When the (010) surface of NbPtTe5 (Cmcm) is calculated with RPBE, the adsorption energy of O by RPBE is 1.414 eV, the adsorption energy of OOH by RPBE is 4.69 eV and the adsorption energy of O less that of OOH by RPBE is -3.28 eV. When Mg1 O4 Zn3 (Cm) is calculated with an optimally tuned hybrid with spin-orbit coupling, the calculated band gap is 4.19 eV. Experiment gives Mg0.25Zn0.75O (alloy, wurtzite, P63mc) a band gap of 3.8 eV (film, 300 K, optical absorption).